Calculated properties

| crystal | space group | system | method | remark | result | experiment |
|---|---|---|---|---|---|---|
| 8H-silicon carbide | - | +0.8% biaxial strain in the (0001) plane | GFN1-xTB (tight binding) | - | atomic volume 11 Å3/atom | unstrained SiC (8-layer polytype, P63mc): volume 10.34 Å³/atom (diffraction) |
| CuGa₂ | P3̄m1 | on the lattice of Al2Cu | PBE | - | ab-plane ρ × λ 7.209 10⁻¹⁶ Ω m²; ρ_0 × λ (∥ c) 12.02 10⁻¹⁶ Ω m² | - |
| AlIn₂Sb₃ | Imm2 | - | PBE | without LO-TO splitting | highest optical phonon frequency at Γ 290 1/cm | - |
| CaNa₃Se₄Y | P4̄3m | - | HSE06@PBE | - | calculated smallest direct gap 3.531 eV | - |
| AlO₇ScSi₂ | C2 | - | r2SCAN | - | calculated smallest direct gap 5.346 eV | - |
| MoTa₂Zn | Fm3̄m | - | LDA | - | atomic volume 16 Å3/atom | - |
| CdCl₄Mg | C2/m | - | r²SCAN+D3(BJ) | - | atomic volume 24 Å3/atom | - |
| CrSi₄W | Cmmm | - | LDA | - | calculated bandgap energy 0.0 eV | - |